| crystal | space group | method | remark | result | expt. |
|---|---|---|---|---|---|
| La3Ge5 | No. 43 | r2SCAN | - | E_ads(H) from r2SCAN -0.318 eV; r2SCAN E_ad(CO) -1.17 eV; r²SCAN adsorption energy difference ΔE_H − ΔE_CO 0.86 eV | - |
| V3NaO7 | No. 5 | HSE06 | - | calculated min. direct gap 2.25 eV | - |
| La4Ca3O9 | No. 9 | r2SCAN | - | net spin moment 0.0 μB per atom | - |
| Sn3SrO2F10 | No. 12 | r²SCAN+rVV10 | - | formation energy per atom -2.9 eV per atom | - |
| Nb3NaO8 | No. 59 | r2SCAN | - | formation energy per atom -2.8 eV per atom | - |
| In15YSb16(021) surface | No. 8 | r²SCAN+rVV10 | - | surface formation energy 0.5 J/m2 | - |
| Ag3Mg9Sr(110) surface | No. 12 | r2SCAN | - | surface formation energy 0.8 J/m2 | - |
| Fe2RbP2 | No. 139 | r2SCAN | - | atomic volume 21 A^3/atom | - |
| HfNiAu | I4mm | r2SCAN | - | mass density 14.88 g/cm3; energy relative to competing phases 16 meV atom⁻¹; atomisation energy per atom 5.36 eV per atom; electronic density of states at the Fermi level N(E_F) 0.34 per eV per atom | - |
| Cu5S4 | I-42m | r²SCAN+rVV10 | - | atomic volume 16 A^3/atom | - |
| RuNb2B2(101) surface | No. 128 | r2SCAN | - | work function Φ 4.4 eV | - |
| CdCu2GeTe4(102) surface | No. 121 | RPBE | relaxed again to a volume 9% larger than its try's | adsorption energy of OH calculated with the RPBE functional -0.32 eV; adsorption energy of CO calculated with the RPBE functional -0.44 eV; difference in adsorption energies ΔΔE_ads(OH − CO) at the RPBE level 0.13 eV | - |
| MoSn3Ti16O40 | No. 1 | r2SCAN | - | B_0 198 GPa | - |
| K2Cs2TeO5 | No. 136 | r2SCAN | - | formation energy per atom -1.6 eV per atom | - |
| Cu3SbSe3 | Pnma | r2SCAN | - | formation energy per atom -0.2 eV per atom | formation enthalpy = -164 kJ/mol (powder, 298 K, EMF) |
| HfCuTlS3(010) surface | No. 63 | RPBE | - | adsorption energy of CO calculated with the RPBE functional -0.05 eV | - |